Simulation summary

At the PET-OMat-S (machine-learned potential) level, monoclinic Sn₃Ge₄Se₇ (C2/m, monoclinic) shows an enthalpy of formation of -0.30 eV per atom.

At the LAK level, rhombohedral tetraboron carbide shows an enthalpy of formation of -0.08 eV per atom. As measured, it has a formation enthalpy of -71 kJ/mol, or -0.147 eV/atom (298 K).

According to DFT (LDA), tetragonal Ba₃Bi₂O₆ (I4/mmm, tetragonal) (remark: doubtful: it includes the strain energy of another functional's geometry) has an enthalpy of formation of -2.31 eV per atom.

At the PBE+U level, cubic MnZnFe₄O₈ (F4̄3m, cubic) shows an enthalpy of formation of -1.80 eV per atom.

According to DFT (r2SCAN), monoclinic TaMoRu₃Co₃ (Pm, monoclinic) has an enthalpy of formation of -0.03 eV per atom.

At the DFT-PBEsol level, SrInAs (P3m1) shows an enthalpy of formation of -0.70 eV per atom.

At the rev-vdW-DF2 level, tetragonal Pb₂OTe (P4̄m2, tetragonal) shows an enthalpy of formation of -0.15 eV per atom.

At the PET-OMat-S (machine-learned potential) level, RuCrN2 (P3m1) shows an enthalpy of formation of -0.09 eV per atom.

At the DFT-PBEsol level, rhombohedral CuZnSn₂O₆ (R3, rhombohedral) (remark: doubtful: it includes the strain energy of another functional's geometry) shows an enthalpy of formation of -1.40 eV per atom.

According to SevenNet-l3i5 (machine-learned potential), monoclinic SiGeAs₂O (P2₁, monoclinic) (remark: doubtful: it relaxed to a cell whose proportions differ from the given one's by over 8%) has an enthalpy of formation of -0.52 eV per atom.

According to DFT-PBE, InYTe3 (Cc) has an enthalpy of formation of -0.76 eV per atom.

According to DFT (LDA), Zr2AgIn (P4mm) has an enthalpy of formation of -0.12 eV per atom.

At the PET-MAD-S 1.6 (machine-learned potential) level, monoclinic Ga₈P₃As₃Sb₂ (Pm, monoclinic) shows an enthalpy of formation of -0.38 eV per atom.

According to PET-OMat-S (machine-learned potential), RuPdCo2Ge4 (Pm) has an enthalpy of formation of -0.24 eV per atom.

According to DFT (r2SCAN), trigonal TaWTi (P3m1, trigonal) (remark: doubtful: it includes the strain energy of another functional's geometry) has an enthalpy of formation of 0.33 eV per atom.

At the rVV10 level, ScGe2InTe5 (P3m1) shows an enthalpy of formation of -0.42 eV per atom.

According to PBE+D3(BJ), AlB3P4 (Imm2) has an enthalpy of formation of 0.25 eV per atom.

According to SevenNet-l3i5 (machine-learned potential), tetragonal CoGa₃ (P4₂/mnm, tetragonal) has an enthalpy of formation of -0.28 eV per atom. Experiment gives it a formation enthalpy of -118 kJ/mol (give or take 0.023, by high-temperature direct synthesis calorimetry).

At the DFT-PBEsol level, cubic Sn₄GeC₃ (P4̄3m, cubic) shows an enthalpy of formation of 0.79 eV per atom.

At the revPBE level, hexagonal BaZrTe₃ (P6₃/mmc, hexagonal) (remark: doubtful: it includes the strain energy of another functional's geometry) shows an enthalpy of formation of -1.25 eV per atom.

At the MACE-MPA-0 (machine-learned potential) level, rhombohedral HfTi₂Nb₂N₅ (R3m, rhombohedral) shows an enthalpy of formation of -1.46 eV per atom.

According to DFT (r2SCAN), rhombohedral Fe₂CoNi₂ (R3̄m, rhombohedral) (remark: doubtful: it includes the strain energy of another functional's geometry) has an enthalpy of formation of 0.01 eV per atom.

At the SevenNet-l3i5 (machine-learned potential) level, rhombohedral ScBiO₃ (R32, rhombohedral) shows an enthalpy of formation of -2.29 eV per atom.

According to DFT-PBEsol, In2GaAlAs4 (R3m) has an enthalpy of formation of -0.26 eV per atom.